First-principles data

Calculations on SrAg2Al2 in P4/nmm with HSE06 (remark: without LO-TO splitting) yield a top zone-centre optical mode of 242 1/cm.

Calculations on the Ag-In compound Ag₇In in Pmmm, #47 with PET-OMAD-S (machine-learned potential) (remark: without LO-TO splitting) yield a top zone-centre optical mode of 172 1/cm.

With r²SCAN+D3(BJ), we obtain for C₆H₈In₂O₄ in P1̄, #2 (remark: without LO-TO splitting) a top zone-centre optical mode of 3456 1/cm.

Calculations on sodium silver aluminum chloride (NaAg₂AlCl₆) in Fm3̄m, #225 with PET-MAD-S 1.6 (machine-learned potential) (remark: without LO-TO splitting) yield a top zone-centre optical mode of 381 1/cm.

Calculations on the Ti-Ru compound Ti₄Ru₃ in R3̄, #148 with PET-OMat-S (machine-learned potential) (remark: without LO-TO splitting) yield a top zone-centre optical mode of 317 1/cm.

With PBEsol, we obtain for the Fe-Co-Ni compound Fe₂CoNi in P4/mmm, #123 (remark: without LO-TO splitting) a top zone-centre optical mode of 261 1/cm.

With MACE-MPA-0 (machine-learned potential), we obtain for palladium nickel germanide (Pd₃NiGe₄) in Pm, #6 (remark: without LO-TO splitting) a top zone-centre optical mode of 224 1/cm.

Calculations on MgSc2Fe in P4/mmm (-1% biaxial strain in the (001) plane) with PBEsol (remark: without LO-TO splitting) yield a top zone-centre optical mode of 277 1/cm.

With PET-OMat-S+D3(BJ) (machine-learned potential), we obtain for cadmium zinc selenide (CdZnSe₂) in P3m1, #156 (remark: without LO-TO splitting) a top zone-centre optical mode of 210 1/cm.

With PBEsol, we obtain for La4SiGe3 in Cm (remark: without LO-TO splitting) a top zone-centre optical mode of 259 1/cm.

Calculations on the Mo-Cr compound Mo₅Cr₃ in Cmmm, #65 with MACE-MPA-0 (machine-learned potential) (remark: without LO-TO splitting) yield a top zone-centre optical mode of 257 1/cm.

With MACE-MPA-0 (machine-learned potential), we obtain for Sc3Ir2Hg3 in P-62m (remark: without LO-TO splitting) a top zone-centre optical mode of 206 1/cm.

With HSE06, we obtain for the Y-Pt-Zn compound Y₂PtZn in P4/mmm, #123 (remark: without LO-TO splitting) a top zone-centre optical mode of 192 1/cm.

With PET-OMat-S (machine-learned potential), we obtain for Sc2S2Te in P-3m1 (remark: without LO-TO splitting) a top zone-centre optical mode of 300 1/cm.

Calculations on H₃PS₄ in Cm, #8 with MACE-MPA-0+D3(BJ) (machine-learned potential) (remark: without LO-TO splitting) yield a top zone-centre optical mode of 2425 1/cm.

With SevenNet-l3i5 (machine-learned potential), we obtain for RuRhCo4 in C2/m (remark: without LO-TO splitting) a top zone-centre optical mode of 430 1/cm.

Calculations on FeMnLu₃Sb₃O₁₄ in R3̄m, #166 with PET-OMat-S (machine-learned potential) (remark: not the ground state; without LO-TO splitting) yield a top zone-centre optical mode of 781 1/cm.

With r2SCAN, we obtain for Sn3SeTe2 in I4/mmm (remark: without LO-TO splitting) a top zone-centre optical mode of 102 1/cm.

Calculations on Cr3Ni2 in P4/mmm with r2SCAN (remark: doubtful; without LO-TO splitting) yield a top zone-centre optical mode of 289 1/cm.

With PBEsol, we obtain for V₄Zr₄SiGe₃ in Pm, #6 (remark: without LO-TO splitting) a top zone-centre optical mode of 385 1/cm.

Calculations on barium iron lead oxide (Ba₃Fe₂PbO₉) in P3̄m1, #164 with PBEsol (remark: not the ground state; without LO-TO splitting) yield a top zone-centre optical mode of 511 1/cm.

Calculations on rock-salt InN in Fm-3m with LDA (remark: without LO-TO splitting) yield a top zone-centre optical mode of 287 1/cm. Experimentally, InN (F-43m) has a highest zone-centre phonon of 457 cm⁻¹ (film, Raman scattering).

With PET-OMAD-S (machine-learned potential), we obtain for the In-Ga-Bi compound InGaBi₂ in I4̄2d, #122 (remark: without LO-TO splitting) a top zone-centre optical mode of 170 1/cm.

Calculations on the Pt-Au-Cu-Al compound PtAu₃Cu₂Al₁₀ in Amm2, #38 with PET-MAD-S 1.6 (machine-learned potential) (remark: without LO-TO splitting) yield a top zone-centre optical mode of 398 1/cm.

Calculations on cobalt platinum palladium germanide (CoPt₂PdGe₄) in Pm, #6 with PET-OMat-S (machine-learned potential) (remark: without LO-TO splitting) yield a top zone-centre optical mode of 260 1/cm.

Calculations on lithium rhenium oxide (Li₃ReO₄) in Imm2, #44 with PBEsol (remark: without LO-TO splitting) yield a top zone-centre optical mode of 903 1/cm.

Calculations on Zr3Ta5N6 in C2/m with PBEsol (remark: without LO-TO splitting) yield a top zone-centre optical mode of 609 1/cm.

Calculations on LiZn2SbSe4 in I-42m with MACE-MPA-0 (machine-learned potential) (remark: without LO-TO splitting) yield a top zone-centre optical mode of 340 1/cm.

With MACE-MPA-0 (machine-learned potential), we obtain for NiGa2 in P4/mmm (remark: without LO-TO splitting) a top zone-centre optical mode of 255 1/cm.

With EAM (force field), we obtain for the Au-Cu compound Au₂Cu₃ in C2/m, #12 (remark: without LO-TO splitting) a top zone-centre optical mode of 188 1/cm.

With PBEsol, we obtain for lanthanum aluminum carbide (LaAlC) in Cmcm, #63 (remark: without LO-TO splitting) a top zone-centre optical mode of 554 1/cm.

With PET-OMat-S (machine-learned potential), we obtain for naquite (FeSi) (pressure: 12 GPa) (remark: without LO-TO splitting) a top zone-centre optical mode of 503 1/cm. Experimentally, FeSi (cubic B20, P213) at ambient pressure has a highest zone-centre phonon of 436 cm⁻¹ (Raman scattering).